- yttrium chloride YCl, S<sub>Cl</sub> in a sheet, 25% S-doped: PBE D(E) averaged from about 0.4 eV below to about 0.4 eV above E<sub>F</sub> 0.967 states/eV per atom
- trigonal MoTiS<sub>2</sub>Se<sub>2</sub> (No. 156), Bi<sub>Se</sub> (site 1 of 4), 1/12 substitution: LDA D(E) averaged from about 0.4 eV below to about 0.4 eV above E<sub>F</sub> 0.405 states/eV per atom
- δ-MoN (No. 186), neutral He<sub>i</sub>, 32 atoms/cell: r2SCAN D(E) averaged from about 0.4 eV below to about 0.4 eV above E<sub>F</sub> 0.322 states/eV per atom
- Sn2S2SeTe (P3m1), neutral Sn vacancy (next to 3 S and 3 Te), 24-atom cell: LDA D(E) averaged from about 0.4 eV below to about 0.4 eV above E<sub>F</sub> 0.270 states/eV per atom
- hexagonal NbHfCN (No. 187), neutral v<sub>Hf</sub>, 32 atoms/cell: PBEsol D(E) averaged from about 0.4 eV below to about 0.4 eV above E<sub>F</sub> 0.260 states/eV per atom
- tetragonal zirconium molybdenum telluride ZrMoTe<sub>8</sub> (No. 89), neutral Te<sub>Mo</sub>, 40 atoms/cell: PBE D(E) averaged from about 0.4 eV below to about 0.4 eV above E<sub>F</sub> 0.322 states/eV per atom
- C15 Bi<sub>2</sub>Cs, Cd<sub>Bi</sub>, 1/16 substitution: rev-vdW-DF2 (remark: doubtful) D(E) averaged from about 0.4 eV below to about 0.4 eV above E<sub>F</sub> 0.375 states/eV per atom
- Ni8Ge5Si3 (Pm): LDA D(E) averaged from about 0.4 eV below to about 0.4 eV above E<sub>F</sub> 0.317 states/eV per atom
- cubic palladium arsenide PdAs<sub>2</sub> (No. 205): PBE D(E) averaged from about 0.4 eV below to about 0.4 eV above E<sub>F</sub> 0.287 states/eV per atom
- trigonal hafnium zirconium titanium nitride HfZrTiN<sub>3</sub> (No. 156), neutral v<sub>Zr</sub>, 24 atoms/cell: PBE D(E) averaged from about 0.4 eV below to about 0.4 eV above E<sub>F</sub> 0.323 states/eV per atom
- hexagonal scandium gallium telluride Sc<sub>6</sub>GaTe<sub>2</sub> (No. 189), neutral v<sub>Sc</sub> (12-fold site), 27 atoms/cell: PBEsol D(E) averaged from about 0.4 eV below to about 0.4 eV above E<sub>F</sub> 1.065 states/eV per atom
- ZrMo2 (I41/amd), neutral Zr-on-Mo antisite, under -0.8% of biaxial strain in the (001) plane, 24-atom cell: r2SCAN D(E) averaged from about 0.4 eV below to about 0.4 eV above E<sub>F</sub> 0.627 states/eV per atom
- trigonal Ti<sub>2</sub>Se<sub>3</sub>Te (No. 156), As<sub>Se</sub> (site 3 of 3), 1/12 substitution: LDA D(E) averaged from about 0.4 eV below to about 0.4 eV above E<sub>F</sub> 0.640 states/eV per atom
- Nb2Mo2Se5S (Pm): GFN1-xTB (tight binding) D(E) averaged from about 0.4 eV below to about 0.4 eV above E<sub>F</sub> 0.576 states/eV per atom, G<sub>Hill</sub> 39.64 GPa, modulus of elasticity (Hill average) 98.84 GPa, maximum phonon frequency at Γ (simulation cell) 272.5 cm⁻¹, mixing enthalpy with respect to P21/m NbMoSe<sub>3</sub> and P21/m NbMoS<sub>3</sub> -2.164 meV atom⁻¹, polycrystalline Poisson's ratio ν (Hill average) 0.247
- Co3Sn2S2 (R-3m): PBEsol D(E) averaged from about 0.4 eV below to about 0.4 eV above E<sub>F</sub> 0.539 states/eV per atom, spin polarization P close to the Fermi level 17.14 %, largest local magnetic moment (spin contribution) 0.315 μB [experimental value: ordered moment 0.28 μB (for Co, roughly, at 8 K, by neutron diffraction, on co-aligned single crystals)]
- orthorhombic tungsten oxide WO<sub>2</sub> (No. 70): revPBE D(E) averaged from about 0.4 eV below to about 0.4 eV above E<sub>F</sub> 0.311 states/eV per atom
- cubic tantalum gold sulfide Ta<sub>5</sub>AuS (No. 216), P<sub>S</sub>, 1/4 substitution: PBE D(E) averaged from about 0.4 eV below to about 0.4 eV above E<sub>F</sub> 0.585 states/eV per atom
- tetragonal tantalum carbide TaC (No. 139), -1.6% biaxial strain in the (001) plane: WC D(E) averaged from about 0.4 eV below to about 0.4 eV above E<sub>F</sub> 0.308 states/eV per atom
- trigonal Al<sub>5</sub>BN<sub>4</sub>P<sub>2</sub> (No. 156), neutral B<sub>i</sub>, 36 atoms/cell: LDA D(E) averaged from about 0.4 eV below to about 0.4 eV above E<sub>F</sub> 0.103 states/eV per atom
- tetragonal barium iron niobium oxide Ba<sub>2</sub>FeNbO<sub>6</sub> (No. 123), F<sub>O</sub> (next to 1 Nb), 16.7% F-doped: r2SCAN D(E) averaged from about 0.4 eV below to about 0.4 eV above E<sub>F</sub> 0.198 states/eV per atom, spin polarization P close to the Fermi level -60.51 %, total spin magnetic moment of the cell 4.202 μB, largest local magnetic moment (spin contribution) 3.600 μB
- tetragonal intermetallic Mo<sub>6</sub>IrCu (No. 123): r2SCAN D(E) averaged from about 0.4 eV below to about 0.4 eV above E<sub>F</sub> 0.788 states/eV per atom
- trigonal titanium niobium aluminum carbide TiNbAlC (No. 164), neutral Ti<sub>i</sub>, 32 atoms/cell: r2SCAN D(E) averaged from about 0.4 eV below to about 0.4 eV above E<sub>F</sub> 0.417 states/eV per atom
- cubic nickel silicide NiSi<sub>2</sub> (No. 225), Pt<sub>Ni</sub>, 1/8 substitution: PBEsol D(E) averaged from about 0.4 eV below to about 0.4 eV above E<sub>F</sub> 0.287 states/eV per atom
- hexagonal ZrSSe (No. 187), neutral v<sub>Zr</sub> (next to 6 S), 24 atoms/cell: LDA D(E) averaged from about 0.4 eV below to about 0.4 eV above E<sub>F</sub> 0.379 states/eV per atom